Calculated properties

Q: What does DFT-HSE06 give for Hf7Re(P2O7)8 (P1)?
A: The calculated band gap is 3.70 eV.

Task: estimate the r2SCANh result for lead hafnium titanium oxide (Pb24HfTi7O40) (P1).
Answer: volume 18.2 Å³/atom

Task: estimate the DFT-r2SCAN result for barium tin sulfide (BaSnS2) (P2_1/c).
Answer: volume 29.7 Å³/atom
As measured, it has a volume of 28.57 Å³/atom (diffraction).

Task: estimate the DFT-r2SCAN result for the (010) surface of Be8Cd8Sn16AsP31 (P1) (remark: may be polar).
Answer: surface energy 0.91 J/m2

Task: estimate the DFT-r2SCAN result for epsilon-Ag2V4O11 (C2/m).
Answer: electronic permittivity by r2SCAN 6.71

Q: What does DFT-r2SCAN give for a Cu_i center in lithium tantalum oxide (LiTaO2) (P6_3/mmc)?
A: The volume that one added Cu atom takes up is 15.9 Å³ and the change of the cell's net moment with one Cu atom added is 0.00 μB.

Task: estimate the DFT-HSE06 result for hafnium ruthenium molybdenum oxide (Hf6RuMo11O48) (Cm).
Answer: calculated band gap 2.54 eV

Q: What does the study of doping limits (r2SCAN, against HSE06's band edges) give for arsenopyrite-type RhSb2?
A: The n-type doping limit below the conduction-band bottom is -1.23 eV and the p-type doping limit above the valence-band top is -0.86 eV.

Task: estimate the DFT-r2SCAN result for the (110) surface of Mg2ZrSn (P4/mmm).
Answer: work function 3.46 eV

Q: What does DFT-r2SCAN give for a neutral V_Ni center in intermetallic Fe3Ni (Cmmm)?
A: The change of the net moment by a vacancy is -0.15 μB.

Q: What does r2SCANh give for Ba8Sr8Ti15GeO48 (I4mm)?
A: The calculated band gap with spin-orbit coupling is 3.14 eV, the density is 5.68 g/cm³ and the energy above competing phases is 9 meV/atom.

Task: estimate the r2SCAN+rVV10 result for TlTeF5 (Pnma).
Answer: net magnetic moment 0.00 μB/atom

Task: estimate the DFT-r2SCAN result for lutetium tungsten oxide (Lu2WO6) (P2/c).
Answer: energy of a vacancy of O in a face 4.25 eV

Task: estimate the DFT-r2SCAN result for cobalt aluminum germanide (CoAl6Ge2) (P-62m).
Answer: bulk modulus 95 GPa

Task: estimate the DFT-r2SCAN result for CaCO3 (P-1).
Answer: formation energy -2.43 eV/atom
Measurements on CaCO3 (calcite, R-3c) find a formation enthalpy of -1206.9 kJ/mol, or -2.5017 eV/atom.

Q: What does the study of adsorption in BEEF-vdW (on RPBE's structures) give for the (131) surface of Ti3ON (C2/m) (slab: large)?
A: The spread of the adsorption energy of H over BEEF-vdW's ensemble is 0.13 eV.

Q: What does DFT-HSE06 give for barium lanthanum gallium oxide (BaLaGaO4) (P2_12_12_1)?
A: The calculated least direct gap is 5.66 eV and the calculated band gap with spin-orbit coupling is 5.63 eV.

Task: estimate the DFT-r2SCAN result for the (001) surface plane of nickel palladium silicide (Ni3PdSi4) (P2_1/m) (non-spin-polarized).
Answer: surface energy 1.68 J/m2

Q: What does DFT-HSE06 give for rubidium copper thorium sulfide (Rb2Cu2ThS4) (C2/m)?
A: The calculated band gap is 1.98 eV.

Task: estimate the derived from HSE06, and from the study of doping limits (r2SCAN+rVV10, against HSE06's band edges) result for K2ZnGeTe4 (I-42m).
Answer: span between the two doping limits 1.10 eV

Task: estimate the DFT-r2SCAN result for the (010) surface plane of lanthanum vanadium oxide (La11V4O26) (P-1).
Answer: adsorption energy of whole H2 in r2SCAN -0.10 eV

Q: What does DD-RSH-CAM with spin-orbit coupling give for KAg2SbS4 (I-42m)?
A: The calculated excess of the least direct gap over the band gap by DD-RSH-CAM is 0.83 eV.

Task: estimate the DFT-HSE06 result for CdGa4Sb4S (I-4).
Answer: calculated band gap 0.65 eV

Q: What does r2SCAN+rVV10 give for weberite-type Y3TaO7 (C222_1)?
A: The density is 6.42 g/cm³, the energy above competing phases is -14 meV/atom and the cohesive energy is 7.53 eV/atom.